MnNiSi (Pnma): theory against experiment

Net moment: calculated: PBEsol 0.897 μB/atom; r²SCAN 1.017 μB/atom; PBE 0.933 μB/atom; optB88-vdW 0.888 μB/atom; r2SCAN+rVV10 1.01 μB/atom; HSE06 1.053 μB/atom | lab: 0.773 μB (saturation moment per atom, 300 K, at 20 kOe); 0.8733 μB (saturation moment per atom, saturation magnetization)